When rhombohedral TaTe2 (R3m, rhombohedral) is calculated with DFT (LDA), the cell volume per atom is 25 Å³/atom. As measured, TaTe2 (C2/m) has a volume of 26.32 Å³/atom (diffraction).

We ran rev-vdW-DF2 on orthorhombic ordered Mo0.75W0.25Te2 (Imm2, orthorhombic) (biaxial ε∥ = -1%, (010) plane) and found that its cell volume per atom is 25 Å³/atom.

When cubic HgSO4 (F-43m, cubic) is calculated with MACE-MPA-0 (machine-learned potential), the cell volume per atom is 26 Å³/atom. Measurements on HgSO4 (Pmn21) find a volume of 12.65 Å³/atom (diffraction).

We ran GFN1-xTB (tight binding) on SnSi4C5 (R3m) (+1.5% biaxial strain in the (10-10) plane) and found that its cell volume per atom is 12 Å³/atom.